Relaxed structures from a DFT study of Nb on Ge's site in GeO2 (P42/mnm)

They can include metastable forms and reference structures, such as a clean host or a free molecule. Learned potentials proposed many of the starting structures, and made any amorphous part.

A periodic cell (Ge31NbO64, net moment 1 μB), relaxed in HSE06:
96
Lattice="0 8.8233 -5.7402 8.8233 0 -5.7402 -8.8233 0 -5.7402" pbc="T T T"
O 0.88 7.942 -15.663
O -1.368 7.462 -14.346
O 0.852 3.551 -12.923
O -0.857 5.262 -12.918
Ge -2.209 6.62 -12.916
Ge 2.212 6.612 -12.916
O -3.568 7.971 -12.917
O 0.856 7.967 -12.894
O 5.272 7.972 -12.923
O -1.341 3.039 -11.487
Ge -0.002 4.408 -11.487
O -3.064 5.764 -11.487
O 1.357 5.755 -11.487
O -5.79 7.489 -11.487
O -1.358 7.472 -11.487
O 3.068 7.468 -11.487
O -3.561 3.561 -10.056
O 0.851 3.551 -10.05
O -5.268 5.269 -10.056
O -0.857 5.262 -10.056
Ge -2.209 6.62 -10.057
Ge 2.212 6.612 -10.057
O -3.568 7.971 -10.056
O 0.856 7.967 -10.08
O 5.272 7.972 -10.05
Ge -2.216 2.216 -10.033
Ge 2.234 2.24 -10.037
O 5.26 3.563 -10.049
O 3.559 5.266 -10.05
Ge -6.613 6.613 -10.034
Ge 6.584 6.59 -10.037
O -0.886 0.887 -9.923
Ge -0.003 0.003 -8.557
O -3.088 1.37 -8.6
O 1.362 1.367 -8.606
O 5.736 1.37 -8.633
O -5.756 3.074 -8.629
O -1.371 3.089 -8.6
O 3.067 3.074 -8.604
O 7.453 3.089 -8.633
Ge -4.414 4.415 -8.618
Ge -0.003 4.415 -8.617
Ge 4.409 4.415 -8.616
O -7.458 5.741 -8.6
O 1.365 5.74 -8.633
O -3.073 5.756 -8.629
O 5.751 5.756 -8.604
O -5.741 7.459 -8.6
O -1.367 7.462 -8.627
O 3.082 7.459 -8.633
O 0.88 7.942 -7.311
O -5.277 0.858 -7.183
O -0.861 0.863 -7.154
O 3.562 0.858 -7.178
Ge -6.589 2.24 -7.197
Ge -2.217 2.217 -7.176
Ge 2.203 2.209 -7.176
Ge 6.607 2.216 -7.2
O -3.564 3.563 -7.184
O 0.852 3.567 -7.177
O 5.263 3.56 -7.177
O -5.265 5.266 -7.184
O -0.856 5.278 -7.183
O 3.556 5.269 -7.177
Ge -2.239 6.59 -7.197
Ge 2.211 6.613 -7.2
Ge -4.421 0.004 -5.747
Ge -0.003 0.003 -5.747
Ge 4.416 0.003 -5.747
O 5.785 1.341 -5.747
O -7.42 1.408 -5.747
O -3.074 1.362 -5.747
O 1.353 1.358 -5.747
O -5.744 3.086 -5.747
O -1.362 3.075 -5.747
O 3.059 3.066 -5.747
Ge -4.414 4.415 -5.747
Ge -0.003 4.421 -5.747
Ge 4.409 4.415 -5.747
O -3.085 5.744 -5.747
O 1.336 5.79 -5.747
O -1.408 7.421 -5.747
O -5.277 0.858 -4.31
O -0.861 0.862 -4.34
O 3.562 0.858 -4.316
Ge -2.217 2.217 -4.317
Ge 2.203 2.209 -4.317
O 0.852 3.567 -4.316
O -0.857 5.278 -4.31
Ge -4.414 0.003 -2.877
Ge -0.003 0.003 -2.936
Ge 4.409 0.003 -2.877
O 1.362 1.367 -2.887
Ge -0.003 4.415 -2.877
O -0.886 0.887 -1.571
Nb -0.002 0.003 -0.006

A periodic cell (Ge31NbO64, charge -1, net moment 2 μB), relaxed in HSE06:
96
Lattice="0 8.8233 -5.7402 8.8233 0 -5.7402 -8.8233 0 -5.7402" pbc="T T T"
O 0.885 7.938 -15.66
O -1.362 7.464 -14.342
O 0.856 3.546 -12.919
O -0.858 5.263 -12.913
Ge -2.206 6.619 -12.912
Ge 2.213 6.611 -12.911
O -3.562 7.967 -12.913
O 0.861 7.963 -12.89
O 5.277 7.967 -12.919
O -1.337 3.04 -11.482
Ge 0 4.406 -11.482
O -3.065 5.76 -11.482
O 1.356 5.75 -11.482
O -5.785 7.488 -11.482
O -1.352 7.473 -11.482
O 3.073 7.468 -11.482
O -3.556 3.556 -10.051
O -5.269 5.269 -10.051
O -0.858 5.263 -10.051
Ge -2.206 6.619 -10.052
Ge 2.213 6.611 -10.052
O -3.562 7.967 -10.051
O 0.86 7.963 -10.073
Ge -2.215 2.215 -10.029
Ge 2.236 2.237 -10.032
O 0.856 3.546 -10.045
O 5.264 3.559 -10.046
O 3.558 5.266 -10.046
Ge -6.61 6.61 -10.029
Ge 6.587 6.588 -10.032
O 5.277 7.967 -10.045
O -0.886 0.887 -9.92
Ge -0.001 0.001 -8.553
O -3.088 1.366 -8.596
O 1.361 1.362 -8.602
O 5.735 1.366 -8.627
O -5.752 3.074 -8.624
O -1.366 3.089 -8.596
O 3.072 3.074 -8.6
O 7.457 3.089 -8.627
Ge -4.412 4.413 -8.612
Ge -0.001 4.413 -8.612
Ge 4.411 4.413 -8.611
O -7.458 5.737 -8.596
O 1.365 5.737 -8.627
O -3.073 5.752 -8.624
O 5.75 5.752 -8.6
O -5.737 7.459 -8.596
O -1.362 7.464 -8.621
O 3.087 7.459 -8.627
O 0.885 7.938 -7.304
O -5.278 0.858 -7.179
O 3.561 0.858 -7.173
Ge -6.588 2.237 -7.192
Ge -2.214 2.215 -7.171
Ge 2.205 2.206 -7.171
Ge 6.609 2.215 -7.195
O -3.559 3.559 -7.177
O 0.856 3.562 -7.173
O 5.267 3.556 -7.173
O -5.265 5.266 -7.177
O -0.857 5.279 -7.179
O 3.555 5.269 -7.173
Ge -2.237 6.588 -7.192
Ge 2.213 6.61 -7.195
O -0.862 0.863 -7.15
Ge -4.419 0.002 -5.742
Ge -0.001 0.001 -5.742
Ge 4.418 0 -5.742
O 5.784 1.338 -5.742
O -7.421 1.403 -5.741
O -3.074 1.357 -5.742
O 1.351 1.352 -5.742
O -5.741 3.085 -5.741
O -1.357 3.075 -5.742
O 3.063 3.065 -5.742
Ge -4.412 4.413 -5.742
Ge -0.002 4.419 -5.742
Ge 4.411 4.413 -5.742
O -3.084 5.741 -5.742
O 1.336 5.785 -5.742
O -1.403 7.422 -5.742
O -5.278 0.858 -4.304
O -0.862 0.863 -4.333
O 3.561 0.858 -4.311
Ge -2.214 2.215 -4.312
Ge 2.205 2.206 -4.312
O 0.856 3.562 -4.311
O -0.857 5.279 -4.304
Ge -4.412 0.001 -2.872
Ge -0.001 0.001 -2.93
Ge 4.411 0.001 -2.872
O 1.36 1.362 -2.881
Ge -0.001 4.413 -2.872
O -0.887 0.887 -1.563
Nb -0.001 0.001 -0.002

A periodic cell (Ge31NbO64, charge +1), relaxed in DD-RSH-CAM:
96
Lattice="0 8.8233 -5.7402 8.8233 0 -5.7402 -8.8233 0 -5.7402" pbc="T T T"
O 0.872 7.951 -15.72
O -1.355 7.471 -14.352
O 0.853 3.554 -12.916
O -0.849 5.262 -12.916
Ge -2.203 6.622 -12.91
Ge 2.214 6.609 -12.913
O -3.564 7.976 -12.915
O 0.854 7.969 -12.899
O 5.27 7.97 -12.916
O -1.352 3.045 -11.482
Ge 0.004 4.415 -11.482
O -3.057 5.767 -11.482
O 1.361 5.761 -11.482
O -5.781 7.474 -11.482
O -1.355 7.471 -11.482
O 3.062 7.463 -11.482
Ge 4.408 8.82 -11.482
Ge -2.203 6.622 -10.053
Ge 2.214 6.61 -10.05
O 0.854 7.969 -10.064
O -0.874 0.874 -9.982
Ge -2.244 2.245 -10.034
Ge 2.239 2.241 -10.029
O -3.569 3.569 -10.048
O 0.853 3.554 -10.047
O 5.259 3.564 -10.044
O -5.255 5.256 -10.049
O -0.849 5.262 -10.048
O 3.563 5.261 -10.044
Ge -6.579 6.579 -10.034
Ge 6.583 6.585 -10.029
O -3.564 7.976 -10.048
O 5.27 7.97 -10.047
O -3.069 1.367 -8.607
O 1.353 1.355 -8.611
O 5.754 1.367 -8.616
O -5.762 3.063 -8.625
O -1.367 3.07 -8.607
O 3.061 3.063 -8.598
O 7.457 3.07 -8.616
Ge -4.412 4.412 -8.605
Ge -0.001 4.413 -8.612
Ge 4.411 4.413 -8.618
O -7.458 5.755 -8.608
O -3.063 5.762 -8.625
O 1.366 5.755 -8.616
O 5.761 5.762 -8.598
O -5.755 7.458 -8.608
O -1.355 7.471 -8.612
O 3.068 7.458 -8.616
Ge -0.002 0.002 -8.544
O 3.562 0.849 -7.176
O -5.271 0.855 -7.177
O -0.856 0.857 -7.159
Ge -6.584 2.241 -7.195
Ge -2.216 2.216 -7.173
Ge 2.202 2.204 -7.17
Ge 6.579 2.245 -7.189
O -3.564 3.564 -7.179
O 0.848 3.563 -7.175
O 5.255 3.569 -7.175
O -5.26 5.261 -7.179
O -0.854 5.272 -7.177
O 3.568 5.256 -7.175
Ge -2.24 6.585 -7.195
Ge 2.244 6.579 -7.189
O 0.872 7.951 -7.243
Ge -4.41 0.006 -5.742
Ge -0.001 0.001 -5.742
O -7.431 1.393 -5.742
O -3.064 1.363 -5.742
O 1.353 1.355 -5.742
O 5.779 1.353 -5.742
O -5.751 3.074 -5.742
O -1.363 3.064 -5.742
O 3.057 3.058 -5.742
Ge -4.412 4.413 -5.742
Ge -0.005 4.41 -5.742
Ge 4.412 4.412 -5.742
O -3.073 5.751 -5.742
O 1.351 5.781 -5.742
O -1.393 7.432 -5.742
Nb 0.002 8.822 -5.741
O 3.562 0.849 -4.308
O -5.271 0.855 -4.307
O -0.856 0.857 -4.325
Ge -2.216 2.216 -4.31
Ge 2.202 2.204 -4.314
O 0.848 3.563 -4.308
O -0.854 5.272 -4.307
Ge -4.412 0.001 -2.872
Ge -0.001 0.002 -2.938
Ge 4.411 0.001 -2.872
O 1.353 1.355 -2.872
Ge -0.001 4.413 -2.872
O -0.873 0.874 -1.502

A periodic cell (Ge31NbO64, net moment 1 μB), relaxed in DD-RSH-CAM:
96
Lattice="0 8.8233 -5.7402 8.8233 0 -5.7402 -8.8233 0 -5.7402" pbc="T T T"
O 0.881 7.942 -15.65
O -1.37 7.455 -14.34
O 0.853 3.554 -12.919
O -0.852 5.255 -12.913
Ge -2.207 6.617 -12.912
Ge 2.214 6.609 -12.911
O -3.569 7.972 -12.913
O 0.855 7.969 -12.888
O 5.269 7.971 -12.918
O -1.341 3.033 -11.482
Ge 0.001 4.406 -11.482
O -3.059 5.765 -11.482
O 1.362 5.756 -11.482
O -5.791 7.483 -11.482
O -1.36 7.464 -11.482
O 3.067 7.462 -11.482
O -3.561 3.561 -10.052
O -5.264 5.264 -10.052
O -0.852 5.255 -10.052
Ge -2.207 6.617 -10.052
Ge 2.214 6.609 -10.053
O -3.569 7.972 -10.052
O 0.854 7.969 -10.076
Ge -2.213 2.213 -10.028
Ge 2.237 2.238 -10.032
O 0.852 3.554 -10.046
O 5.259 3.564 -10.045
O 3.563 5.26 -10.045
Ge -6.612 6.612 -10.028
Ge 6.585 6.586 -10.031
O 5.269 7.971 -10.046
O -0.882 0.882 -9.91
Ge 0 0.001 -8.55
O -3.082 1.37 -8.595
O 1.369 1.37 -8.6
O 5.742 1.37 -8.629
O -5.756 3.068 -8.624
O -1.37 3.082 -8.595
O 3.067 3.068 -8.6
O 7.453 3.082 -8.629
Ge -4.412 4.412 -8.614
Ge -0.001 4.412 -8.612
Ge 4.411 4.412 -8.612
O -7.454 5.743 -8.595
O 1.37 5.742 -8.629
O -3.069 5.755 -8.624
O 5.755 5.755 -8.6
O -5.743 7.454 -8.595
O -1.369 7.455 -8.625
O 3.081 7.454 -8.629
O 0.882 7.941 -7.314
O -5.271 0.854 -7.179
O 3.568 0.853 -7.173
Ge -6.586 2.238 -7.193
Ge -2.215 2.215 -7.171
Ge 2.206 2.207 -7.171
Ge 6.61 2.213 -7.197
O -3.564 3.564 -7.179
O 0.851 3.57 -7.173
O 5.262 3.561 -7.173
O -5.26 5.26 -7.18
O -0.853 5.271 -7.178
O 3.56 5.263 -7.173
Ge -2.238 6.586 -7.194
Ge 2.212 6.611 -7.197
O -0.855 0.856 -7.148
Ge -4.419 0.002 -5.742
Ge -0.001 0 -5.742
Ge 4.417 0 -5.742
O 5.79 1.341 -5.742
O -7.414 1.41 -5.742
O -3.068 1.363 -5.742
O 1.359 1.36 -5.742
O -5.744 3.081 -5.742
O -1.363 3.068 -5.742
O 3.059 3.06 -5.742
Ge -4.412 4.412 -5.742
Ge -0.001 4.418 -5.742
Ge 4.411 4.412 -5.742
O -3.08 5.744 -5.742
O 1.34 5.791 -5.742
O -1.411 7.414 -5.742
O -5.27 0.853 -4.306
O -0.855 0.855 -4.336
O 3.569 0.853 -4.311
Ge -2.215 2.215 -4.313
Ge 2.206 2.207 -4.313
O 0.851 3.569 -4.311
O -0.854 5.271 -4.306
Ge -4.412 0 -2.872
Ge 0 0.001 -2.933
Ge 4.411 0 -2.872
O 1.369 1.37 -2.885
Ge 0 4.412 -2.872
O -0.883 0.883 -1.574
Nb -0.001 0 -0.003

A periodic cell (Ge31NbO64, charge -1), relaxed in DD-RSH-CAM with forces of up to 0.11 eV/Å left:
96
Lattice="0 8.8233 -5.7402 8.8233 0 -5.7402 -8.8233 0 -5.7402" pbc="T T T"
O 0.892 7.932 -15.617
O -1.379 7.446 -14.335
O 0.849 3.553 -12.919
O -0.856 5.254 -12.911
Ge -2.21 6.615 -12.913
Ge 2.212 6.611 -12.91
O -3.571 7.969 -12.911
O 0.854 7.969 -12.88
O 5.27 7.975 -12.919
O -1.345 3.04 -11.482
Ge -0.005 4.398 -11.482
O -3.061 5.763 -11.482
O 1.361 5.754 -11.482
O -5.785 7.481 -11.482
O -1.364 7.461 -11.482
O 3.069 7.463 -11.482
Ge -4.427 8.82 -11.482
O -3.559 3.559 -10.05
O -5.266 5.266 -10.051
O -0.856 5.254 -10.053
Ge -2.21 6.615 -10.051
Ge 2.212 6.611 -10.053
O -3.571 7.969 -10.053
O 0.854 7.969 -10.083
Ge -2.194 2.195 -10.025
Ge 2.234 2.235 -10.037
O 0.848 3.553 -10.044
O 5.259 3.565 -10.045
O 3.563 5.261 -10.045
Ge -6.63 6.631 -10.025
Ge 6.589 6.59 -10.037
O 5.27 7.975 -10.044
O -0.893 0.893 -9.877
Ge -0.001 0.001 -8.565
O -3.094 1.374 -8.584
O 1.378 1.379 -8.595
O 5.73 1.374 -8.64
O -5.754 3.071 -8.619
O -1.374 3.094 -8.584
O 3.07 3.071 -8.604
O 7.45 3.094 -8.64
Ge -4.412 4.413 -8.615
Ge -0.001 4.413 -8.612
Ge 4.411 4.413 -8.608
O -7.451 5.731 -8.584
O 1.373 5.731 -8.64
O -3.071 5.754 -8.619
O 5.753 5.754 -8.604
O -1.379 7.446 -8.628
O -5.731 7.451 -8.584
O 3.093 7.451 -8.64
O 0.892 7.932 -7.346
O -5.272 0.85 -7.179
O 3.57 0.856 -7.171
Ge -6.59 2.235 -7.186
Ge -2.214 2.214 -7.17
Ge 2.209 2.21 -7.173
Ge 6.629 2.195 -7.198
O -3.564 3.565 -7.179
O 0.855 3.572 -7.171
O 5.265 3.559 -7.173
O -5.26 5.261 -7.179
O -0.85 5.272 -7.179
O 3.558 5.266 -7.173
Ge -2.235 6.59 -7.186
Ge 2.193 6.631 -7.198
O -0.855 0.856 -7.14
Ge -0.001 0.001 -5.742
Ge 4.426 0.006 -5.742
O 5.784 1.345 -5.742
O -7.399 1.426 -5.742
O -3.07 1.363 -5.742
O 1.363 1.364 -5.742
O -5.735 3.09 -5.742
O -1.363 3.071 -5.742
O 3.06 3.062 -5.742
Ge -4.412 4.413 -5.742
Ge 0.004 4.428 -5.742
Ge 4.411 4.413 -5.742
O -3.089 5.736 -5.742
O 1.344 5.785 -5.742
O -1.426 7.399 -5.742
O -5.272 0.85 -4.304
O -0.855 0.856 -4.343
O 3.57 0.856 -4.313
Ge -2.213 2.214 -4.313
Ge 2.209 2.21 -4.311
O 0.854 3.572 -4.312
O -0.85 5.272 -4.304
Ge -4.412 0.001 -2.872
Ge -0.001 0.001 -2.918
Ge 4.411 0.001 -2.871
O 1.378 1.379 -2.888
Ge 0 4.413 -2.872
O -0.893 0.893 -1.606
Nb -0.001 0.001 -0.002

A periodic cell (Ge31NbO64, charge -1, net moment 2 μB), relaxed in DD-RSH-CAM:
96
Lattice="0 8.8233 -5.7402 8.8233 0 -5.7402 -8.8233 0 -5.7402" pbc="T T T"
O 0.883 7.94 -15.654
O -1.366 7.46 -14.34
O 0.855 3.551 -12.919
O -0.855 5.259 -12.913
Ge -2.207 6.618 -12.912
Ge 2.213 6.611 -12.911
O -3.567 7.97 -12.913
O 0.856 7.967 -12.89
O 5.273 7.969 -12.919
O -1.34 3.036 -11.482
Ge 0.001 4.406 -11.482
O -3.062 5.763 -11.482
O 1.359 5.755 -11.482
O -5.789 7.485 -11.481
O -1.356 7.469 -11.482
O 3.069 7.465 -11.482
O -3.559 3.559 -10.05
O -5.266 5.267 -10.05
O -0.855 5.259 -10.051
Ge -2.207 6.618 -10.052
Ge 2.213 6.611 -10.053
O -3.567 7.97 -10.051
O 0.856 7.967 -10.074
Ge -2.214 2.214 -10.027
Ge 2.236 2.238 -10.031
O 0.854 3.551 -10.045
O 5.261 3.562 -10.046
O 3.561 5.263 -10.046
Ge -6.611 6.611 -10.027
Ge 6.586 6.588 -10.031
O 5.273 7.969 -10.045
O -0.884 0.885 -9.914
Ge -0.001 0.001 -8.552
O -3.084 1.369 -8.596
O 1.365 1.366 -8.601
O 5.739 1.369 -8.627
O -5.754 3.071 -8.623
O -1.369 3.085 -8.596
O 3.069 3.071 -8.6
O 7.455 3.084 -8.627
Ge -4.412 4.413 -8.612
Ge -0.001 4.413 -8.612
Ge 4.411 4.413 -8.611
O -7.456 5.741 -8.596
O 1.367 5.741 -8.628
O -3.07 5.754 -8.623
O 5.753 5.754 -8.6
O -5.741 7.457 -8.596
O -1.366 7.459 -8.623
O 3.083 7.457 -8.627
O 0.883 7.94 -7.31
O -5.274 0.856 -7.178
O 3.565 0.855 -7.173
Ge -6.587 2.238 -7.192
Ge -2.214 2.215 -7.171
Ge 2.205 2.207 -7.171
Ge 6.609 2.214 -7.196
O -3.562 3.562 -7.177
O 0.853 3.567 -7.173
O 5.265 3.559 -7.173
O -5.262 5.263 -7.177
O -0.856 5.275 -7.179
O 3.558 5.266 -7.173
Ge -2.237 6.588 -7.192
Ge 2.213 6.611 -7.196
O -0.858 0.858 -7.15
Ge -4.419 0.002 -5.742
Ge -0.001 0.001 -5.742
Ge 4.417 0 -5.742
O 5.788 1.341 -5.742
O -7.418 1.407 -5.741
O -3.07 1.36 -5.742
O 1.355 1.356 -5.742
O -5.743 3.082 -5.741
O -1.36 3.071 -5.742
O 3.06 3.062 -5.742
Ge -4.412 4.413 -5.742
Ge -0.002 4.419 -5.742
Ge 4.411 4.413 -5.742
O -3.081 5.743 -5.742
O 1.339 5.789 -5.742
O -1.407 7.419 -5.742
O -5.274 0.857 -4.304
O -0.858 0.858 -4.333
O 3.565 0.855 -4.311
Ge -2.214 2.215 -4.312
Ge 2.205 2.207 -4.312
O 0.853 3.567 -4.311
O -0.856 5.274 -4.304
Ge -4.412 0.001 -2.872
Ge -0.001 0.001 -2.932
Ge 4.411 0.001 -2.872
O 1.365 1.366 -2.883
Ge -0.001 4.413 -2.872
O -0.885 0.885 -1.569
Nb -0.001 0.001 -0.002
